DFT results

MS-B86bl predicts that RuO2 in P42/mnm has an atomic volume of 11 A^3/atom. Experimentally, it has a volume of 10.46 Å³/atom (diffraction). SOGGA predicts that BaAgTeF in P4/nmm has an atomic volume of 23 A^3/atom. PBEsol gives ScBiO3 in Cc an atomic volume of 14 A^3/atom. Experimentally, ScBiO3 (C2) has a volume of 13.73 Å³/atom (diffraction). PET-MAD-S 1.6+D3(BJ) (machine-learned potential) gives C8H2F4S4 in C2/m (P = 4.5 GPa) an atomic volume of 13 A^3/atom. PBEsol gives V3B4 in Immm (+3% uniaxial strain along [001]) an atomic volume of 9 A^3/atom. As measured, unstrained V3B4 (Immm) has a volume of 8.62 Å³/atom (295 K, diffraction). PET-MAD-S 1.6 (machine-learned potential) gives TaNbN2 in Imm2 ((001) plane strained biaxially by +2.4%) an atomic volume of 11 A^3/atom. PBEsol predicts that TiMnV4Mo2 in Pmmn has an atomic volume of 14 A^3/atom. LAK gives Ti4AlSiC2 in P-6m2 an atomic volume of 14 A^3/atom. PET-OMAD-S+D3(BJ) (machine-learned potential) gives In4Sb2Se9 in Cm an atomic volume of 24 A^3/atom. SevenNet-l3i5 (machine-learned potential) gives Ti2FeIr2PdZnGa in I212121 (remark: doubtful: it relaxed to a cell whose proportions differ from the given one's by over 8%) an atomic volume of 14 A^3/atom. HISS+SOC gives K2In3 in I4/mmm an atomic volume of 36 A^3/atom. r²SCAN predicts that In4AlP4Sb in Imm2 has an atomic volume of 26 A^3/atom. r²SCAN gives pyrochlore Ca2Ru2O7 an atomic volume of 12 A^3/atom. SevenNet-0 (machine-learned potential) gives Pb3In2O6 in I4/mmm an atomic volume of 17 A^3/atom. r²SCAN gives Al3Sc2In2N7 in I4/mmm ((001) plane strained biaxially by +0.75%) an atomic volume of 11 A^3/atom. rev-vdW-DF2 predicts that Sn3O4 in P21/c has an atomic volume of 17 A^3/atom. vdW-DF-cx predicts that Cs3SeO4F in I4/mcm has an atomic volume of 21 A^3/atom. r2SCAN+D3(BJ) gives KHCl2 in R-3m an atomic volume of 29 A^3/atom. rev-vdW-DF2 gives Hf2Pt2S3Se5 in P3m1 (uniaxial [1-100] strain of +2%) an atomic volume of 22 A^3/atom. HSE06 gives U3O8 in Cmmm ((010) plane strained biaxially by +1.5%) an atomic volume of 15 A^3/atom. When unstrained U3O8 (C222) is measured, the volume is 15.08 Å³/atom (diffraction). r²SCAN predicts that Ag15P4S16Cl3 in I-43d (-3% biaxial strain in the (110) plane) (remark: doubtful: the cells may differ in a second way, such as a distortion that only some of them made, so their differences needn't come from the stated change) has an atomic volume of 21 A^3/atom. As measured, unstrained Ag15P4S16Cl3 (I-43d) has a volume of 21.49 Å³/atom (diffraction). HSE06+D3 predicts that CTe2 in Cmce (P = 0.5 GPa) has an atomic volume of 34 A^3/atom. GFN1-xTB (tight binding) predicts that InGa4NAs4 in R3m has an atomic volume of 22 A^3/atom. r²SCAN gives In3Ga4Sb6As in Cm an atomic volume of 30 A^3/atom.